DFT results

| compound | space group | case | method | remark | result | lab value |
|---|---|---|---|---|---|---|
| Y2HfZrO7 | Cm | on the lattice of Y2HfGeO7 | hybrid DFT (HSE06) | - | computed smallest direct gap 5.909 eV | - |
| Y2TaAsO8 | Cm | -3% (100) biaxial strain, out-of-plane dimension fixed | DFT-PBE | - | mean distance to the nearest neighbour 1.924 Å; shortest distance from O to its first shell of neighbours 1.729 Å; longest distance from O to its first shell of neighbours 2.293 Å | - |
| Fe (iron) | I4/mmm | -0.5% (001) biaxial strain | DFT-PBEsol | - | volume 10.1 Å³ per atom | unstrained Fe (Im-3m): volume 11.76 Å³/atom (298 K, diffraction) |
| Ga7P4As3 | R3 | +1% biaxial strain in the (0001) plane | DFT (LDA) | - | computed smallest direct gap 0.918 eV | - |
| NiCuAl | Pmmm | - | MACE-MPA-0 (machine-learned potential) | - | lowest optical phonon at the zone centre (negative if imaginary) -86.05 cm⁻¹ | - |
| AgAlPt2F12 | P-1 | - | DFT (r2SCAN) | - | density 5.978 g/cm³; mean distance to the nearest neighbour 1.895 Å; lattice constant a 4.881 Å; lattice constant b 5.298 Å; lattice constant c 9.441 Å; mean distance from the Ag site to its 6 nearest neighbours 2.327 Å | - |
| HfTiVN3 | P-3m1 | P-3m1 configuration, 33% heteroatomic pairs | DFT (r2SCAN) | - | density 8.881 g/cm³; mean distance to the nearest neighbour 2.136 Å; lattice constant a 3.064 Å; lattice constant c 14.69 Å | - |
| ZrTi3Si4 | Pmmm | - | SevenNet-l3i5 (machine-learned potential) | - | shear modulus (Hill average) 17.36 GPa; Young's modulus (Hill average) 49.68 GPa | - |
| Al2NP | R3m | +1.5% (0001) biaxial strain | MACE-MPA-0 (machine-learned potential) | - | energy relative to the unstrained cell 4.621 meV/atom; mean in-plane stress, positive in tension 3.212 GPa | - |
| InGaN2 | R3m | -0.5% uniaxial strain along [0001] | HSE06@PBE | - | computed smallest direct gap 1.210 eV | In0.5Ga0.5N (alloy, wurtzite, P63mc): band gap 1.75 eV (film, 295 K, optical absorption) |
| Cs2RbTaSe8 | I-42m | - | HSE06@PBE | - | computed band gap 1.70 eV | - |
| In3GaSe3S | - | sheet, -0.75% biaxial strain in its plane | DFT (r2SCAN) | without LO-TO splitting | highest zone-center phonon 303 cm⁻¹ | - |